First-principles data

- Co4NiVS8 in R3m, +1% isotropic strain within the (0001) plane: r2SCAN+rVV10 largest spin moment on one atom 2.159 μB
- CuWO3F2 in P21/m, pressure: 16 GPa: BEEF-vdW largest spin moment on one atom 0.683 μB
- Sc3CoIn2 in P4/mmm, pressure: 10 GPa: TASK (remark: doubtful) largest spin moment on one atom 1.209 μB
- Tl6Fe2O5 in Cm, same cell size and shape as K6Fe2O5: PBEsol largest spin moment on one atom 2.845 μB
- Ca3NiMnO6 in R-3c: TASK (remark: not the ground state) largest spin moment on one atom 2.979 μB [measured: ordered moment = 2.2 μB (for Mn, neutron powder diffraction)]
- CsRbMgCrH6 in P3m1, (10-11)-layered antiferromagnetic order: HSE06 largest spin moment on one atom 1.993 μB
- C8H24Cl2CuN4O8 in P-1: r2SCAN+D3(BJ) largest spin moment on one atom 0.600 μB
- KMn2Cl7 in Cmmm: LDA (remark: not the ground state) largest spin moment on one atom 3.701 μB
- BaSrCrSnO6 in F-43m: HSEsol largest spin moment on one atom 2.224 μB
- CoNiZnO4 in Imma: HSE06 largest spin moment on one atom 0.890 μB
- Ag2MnSeO6 in R3, up-up-down spin configuration: MVS largest spin moment on one atom 3.071 μB
- FeInO4 in I41md, same cell size and shape as FeAlO4: r²SCAN largest spin moment on one atom 2.083 μB